DFT results

## CrFeCoSi [F-43m], at 5 GPa
PBE results
V/N: 11.1 Å^3/atom

## TaSi4C5 [P3m1, No. 156], biaxial ε∥ = +0.75%, (0001) plane
PBEsol results
V/N: 11.2 Å^3/atom

## Cr2TlSrF11 [I4/m, No. 87]
PBE+U results
V/N: 13.1 Å^3/atom

## A-type Y2O3 [P-3m1], +1% biaxial strain in the (11-20) plane
PBE results
V/N: 13.8 Å^3/atom
expt.: unstrained Y2O3 (Ia-3): volume = 14.90 Å³/atom (295 K, diffraction)